Computed values

BLYP gives siderite (FeCO$_{3}$) (space group R-3c) a spin magnetic moment of Fe of 3.35 Bohr magnetons. When it is measured, the ordered moment is 5 μB (calcite type, for Fe, neutron diffraction).
r²SCAN+D3 predicts that EuIG (Eu$_{3}$Fe$_{5}$O$_{12}$) has a total magnetic moment per atom of 0.7 μB/atom. In experiments on Eu3Fe5O12 (Ia-3d), the saturation moment per atom is 0.139 μB (garnet).
DFT-PBEsol gives monoclinic La$_{2}$Ti$_{2}$O$_{7}$ a lattice constant a of 7.740 Å, a b of 5.513 Å and a c lattice constant of 13.009 Å. As measured, it has a = 7.81, b = 5.55, c = 13.02 Å (X-ray diffraction, on the paper's own axes).
vdW-DF2 predicts that B19 TiPt (space group Pmma) has a V/N of 17 A^3/atom. As measured, TiPt (Pm-3m) has a volume of 16.26 Å³/atom (diffraction).
vdW-DF-cx gives orthoferrite SmFeO$_{3}$ (space group Pnma) (remark: in its own antiferromagnetic order; 4f moments left out) a total magnetic moment per atom of 0.0 μB/atom. Measurements on it find a saturation moment per atom of 0.0082 μB (orthoferrite, in a saturating field, weak ferromagnetic moment of canted antiferromagnet).
DFT-r2SCAN gives monoclinic K$_{3}$YF$_{6}$ a cohesion energy of 4.77 eV per atom.
PBE+D3 gives hcp Ru (space group P6$_{3}$/mmc) a bulk modulus of 336 GPa. When it is measured, the bulk modulus is 310.6 GPa (single crystal, 298 K, Reuss value from single-crystal elastic constants).
SCAN predicts that MnBr2 (space group P-3m1) has an enthalpy of formation of -1.2 eV per atom. In the lab, MnBr2 (P-3m1) shows a formation enthalpy of -384.9 kJ/mol (hexagonal, 298 K).
revPBE+D3 gives Mn2O3 (space group Pbca) (remark: D3 may have made this false; in its own antiferromagnetic order) a total magnetic moment per atom of 0.0 μB/atom.
PBE0 gives barium terbium niobium oxide (Ba$_{2}$TbNbO$_{6}$) (space group I4/m) (remark: 4f levels left out) a calculated minimum direct energy gap of 5.41 eV.
RPBE predicts that beta-Ag$_{2}$MoO$_{4}$ has a high-frequency dielectric constant of 4.63.
HSE06+D3 gives sodium silicide (Na$_{3}$Si$_{17}$) (space group Fd-3m) a V/N of 19 A^3/atom.
rev-vdW-DF2 gives GdRh2 (space group Fd-3m) a total magnetic moment per atom of 2.3 μB/atom. In experiments on it, the saturation moment per atom is 2.27 μB (cubic Laves).
PBE+D3 predicts that perovskite KMgF$_{3}$ (space group Pm-3m) (remark: of the electrons alone, at long wavelengths) has a real part of the refractive index of 1.44 and a refractive index anisotropy (Δn) of 0.000. In experiments on it, the refractive index is 1.404 (powder, at 589 nm, grain immersion).
revPBE predicts that ytterbium phosphide (YbP) (space group Fm-3m) has a lattice constant a of 5.667 Å. Experiment gives YbP (Fm-3m) a = 5.542 Å (rock salt (NaCl type), single crystal, 300 K, X-ray diffraction).
BEEF-vdW gives α-Li$_{2}$IrO$_{3}$ (space group C2/m) (remark: without LO-TO splitting) a highest optical phonon frequency at Γ of 575 1/cm. Experiment gives it a highest zone-centre phonon of 640 cm⁻¹ (powder, micro-Raman).